compound	space group	system	lab value	theory	computed smallest valence-to-conduction band gap at the same k-point [eV]
WGePbO₆	P2, no. 3	-	-	GLLB-SC	5.340
wurtzite gallium mononitride	-	-	band gap = 3.4 eV (2H)	r2SCAN	2.351
Ge₂ZrHfO₆	Pmm2, no. 25	-	-	r2SCANh	2.837
PbCdSSe	R3m, no. 160	-	-	LAK	2.025
AuAlS₂	P3̄m1, no. 164	-	-	HSE06	2.191
ordered Si₀.₅Ge₂.₅N₄	Pm, no. 6	-	-	HSE06	3.812
YAlN₂	P3m1, no. 156	-	-	PBE	2.614
WSeS	Cm	-1% biaxial strain in the (001) plane	WSeS (alloy, P63/mmc): optical gap = 1.77 eV (1 layer, micro-photoluminescence peak)	HSE06@PBE	2.014